DFT results

zincblende CuO, uniaxial [110] strain of +2.4%, laterally clamped
functional: HISS
computed band gap: 0.00 eV

CsRb2At3 (space group P-3m1)
functional: r2SCAN
computed band gap: 3.61 eV

Nb6Pt3Cu2Ni (space group C2/m)
functional: r2SCAN+rVV10
computed band gap: 0.00 eV

Sr2MgSb2 (space group Cmc21)
functional: r2SCAN+SOC
computed band gap: 1.10 eV

Al2H5F (space group C2)
functional: DD-PBE0
computed band gap: 4.95 eV

EuAs2O4I (space group P4/mmm)
functional: PBEsol
computed band gap: 0.00 eV

Ba3CaSbTe2Cl (space group Immm)
functional: AM05
computed band gap: 0.58 eV

AlInPSb (space group Cm)
functional: HSE06
computed band gap: 1.28 eV

delafossite PdCoO2 (space group R-3m), +1.6% (10-10) biaxial strain
functional: PBEsol+DMFT
computed band gap: 0.00 eV
measured: unstrained PdCoO2 (delafossite, R-3m): band gap 0 eV (metallic, no gap)

CrAlS3 (space group Cmc2_1), in the CrAlSe3 lattice
functional: PBEsol0
computed band gap: 2.52 eV

Ca2BiI (space group R-3m)
functional: HSE06
computed band gap: 1.69 eV

HfCuGa5 (space group P4/mmm)
functional: PBEsol
computed band gap: 0.00 eV

SrPdH6 (space group R-3m), uniaxial strain ε = -0.75% along [0001]
functional: LDA
computed band gap: 1.65 eV

AgMgInS3 (space group Cm)
functional: r2SCAN
computed band gap: 1.11 eV

BaSr3Cd2Sb4 (space group Cm)
functional: SCAN
computed band gap: 0.76 eV

InAl3P2Sb2 (space group Cm), +2% (001) biaxial strain
functional: LDA
computed band gap: 0.86 eV